Simulation summary

Crystal, Space group, Case, Functional, Result, experiment
hafnium silicon selenide (HfSiSe), #129, "C_Se, under -1% of biaxial strain in the (001) plane, 1 in 16", PW91, computed E_gap (HOMO-LUMO) 0.000 eV, -
alpha-dibismuth triselenide, -, "2D sheet, 3 layers", PBE+D3(BJ), EA 5.10 eV, -
galena (lead monosulfide), #225, "(1 1 0) facet, 8.5 Å film", GGA-PBE, E_vac − E_VBM 4.66 eV, PbS (Fm-3m): ionisation energy 5 eV (photoemission threshold)
covellite copper(II) sulphide, #194, -, GGA-PBEsol, V/N 16.5 Å3/atom, "volume 16.96 Å³/atom (295 K, diffraction)"